Computed values

Bi1 F4 In1 [C2/c] | PBEsol | lowest optical phonon at the zone centre (negative if imaginary): -57.96 cm⁻¹ | mean electronic relative permittivity: 3.551 | long-wavelength refractive index (mean over directions): 1.884
Al2 Fe1 Rh1 [P4/mmm] | r2SCAN | volume: 12 Å³ per atom
lithium telluride (Li₂Te) [P4/nmm] | HSE06 | volume: 21 Å³ per atom [measured: Li2Te (Fm-3m): volume 22.93 Å³/atom (diffraction)]
MgZnCd2Te4 [Cm] | PBEsol | mean electron effective mass: 0.09 electron masses
ordered Mg₀.₇₅Zn₀.₂₅O [Cmmm] | r2SCAN | longest distance from O to its first shell of neighbours: 2.133 Å
anti-CdI2-type tantalum hemicarbide | r²SCAN-L | volume: 14 Å³ per atom [measured: volume 13.77 Å³/atom (293 K, diffraction)]
AcCuTeO6 [P312] | HSE06 | net magnetic moment: 0.2 μB per atom
Ce1 Cl6 Cs1 Rb2 [R3] | r2SCAN | formation energy: -2.4 eV per atom
wurtzite cadmium selenide [P6₃mc], ε_biax = +0.5% in the (101̄0) plane | r²SCAN0 | calculated smallest direct gap: 2.449 eV [measured: unstrained CdSe (P63mc): band gap 1.7 eV (bulk)]
Al2 As1 Bi3 In2 [P3m1] | vdW-DF3-opt1 | formation energy: 0.0 eV per atom
Al1 B1 Ga3 Sb5 [Imm2] | HSE06 | calculated band gap: 0.5 eV
Ba1 O5 Sr1 Zn3 [Amm2] | SevenNet-0 (machine-learned potential) (remark: without LO-TO splitting) | highest zone-center phonon frequency: 552 cm⁻¹
Li2CaSe2 [P-3m1] | r2SCAN | volume: 21 Å³ per atom
ordered NaBr₀.₇₅Cl₀.₂₅ [Amm2] | r2SCAN | mean electron effective mass: 0.44 electron masses
C1 Ge5 Sn2 [Cmm2], ε_biax = +1.6% in the (100) plane | GFN1-xTB (tight binding) | lowest optical phonon at the zone centre (negative if imaginary): -32.33 cm⁻¹
LaAgSi [I-4m2] | HSE06 | density of states within about 0.2 eV of the Fermi level: 0.526 states/eV per atom